- Fe2 Hf1 O6 Pb1 (No. 155): r²SCAN (remark: not the ground state; doubtful: it includes the strain energy of another functional's geometry) formation enthalpy -1.99 eV/atom
- rock-salt cadmium selenide: PBE volume 23.5 Å³/atom; vs expt.: CdSe (P63mc): volume = 28.05 Å³/atom (diffraction)